Compound  Symmetry  Case  measured  Method  Remark  Average volume per atom [Å³/atom]
ScTi2NbO7  Cmcm  -  -  r2SCAN  -  10.3
cubic perovskite BaRuO3  Pm-3m  -  BaRuO3 (R-3m): volume 13.78 Å³/atom (diffraction)  LAK  -  13.7
hexagonal InLiO2  P63/mmc  -  -  SCAN  -  13.5
triclinic C27H20OS2  P-1  -  -  r2SCAN+D3(BJ)  -  10.2
orthorhombic SnGeSeTe  Pmmm  at a pressure of 4 GPa  -  PET-MAD-S 1.6 (machine-learned potential)  -  25.5
cubic CdPo  F-43m  -  volume 37.01 Å³/atom (diffraction)  PET-MAD-S 1.6 (machine-learned potential)  -  38.0
monoclinic NbPt3  P21/m  at a pressure of 15 GPa  NbPt3 (P21/m) at ambient pressure: volume 15.35 Å³/atom (diffraction)  PBEsol  -  14.7
trigonal Ga4NP2Sb  P3m1  -  -  mBEEF  -  20.0
rhombohedral Ru2NiAl4  R-3m  -  -  PBEsol  -  14.1
KCu4S3  P4/mmm  +1% biaxial strain in the (001) plane  -  r2SCAN  -  17.4
Au2SnSb  P4/mmm  +1.6% uniaxial strain along [110]  -  revTPSS  -  22.8
orthorhombic MnAl2Ge  Cmcm  ferromagnetic configuration  -  r2SCAN  doubtful  14.6
rhombohedral Ga3Al5As3Sb5  R3m  -  -  r2SCAN0+SOC  -  26.3
orthorhombic Cd3STe2  Imm2  -  -  SOGGA  -  30.4
Sr2Pt3LiSn4  P-4m2  -  -  SOGGA  -  22.5
Al2TeS  P4/mmm  -  -  PBEsol  -  21.0
La6TiNbBi10  P-31m  -1% biaxial strain in the (0001) plane  -  PBEsol  -  28.3
Xe  Im-3m  -  -  PET-OMat-S+D3(BJ) (machine-learned potential)  -  63.7
orthorhombic Mg2PN3  Cmce  -  Mg2PN3 (Cmc21): volume 10.87 Å³/atom (diffraction)  PET-OMat-S (machine-learned potential)  -  10.4
cubic Ru3Si  Fm-3m  -  -  r2SCAN  -  13.6
trigonal Y2CuInO5  P3m1  -  -  rev-vdW-DF2  -  13.9
monoclinic Sr2SnO4  P21/c  -  -  r2SCAN  -  16.5
monoclinic TaNb10  C2/m  biaxially strained by +1.5% in the (001) plane  -  r2SCAN  -  18.1
Y4Po3Te  Pm-3m  -  -  HISS  -  30.7
Ag4InSn2Sb  I4/mmm  -  -  rVV10  -  25.1
monoclinic Co3RuAg6Cu6  Pm  -0.5% strain applied along the [100] axis  -  PBEsol  -  13.4
cubic NiTaF6  Fm-3m  -  -  LDA  doubtful  15.5
trigonal CoCu2  P-3m1  biaxially strained by -3% in the (0001) plane  -  MEAM (force field)  -  11.3
NbMnSb  P4/nmm  -  -  PBEsol  -  17.0
trigonal Sb4TeSe3Cl4  P3m1  -  -  LDA  -  27.0
orthorhombic Fe7Pt  Cmmm  -  -  EAM (force field)  -  11.8
PdS2F6  P-1  -  -  rev-vdW-DF2  -  15.1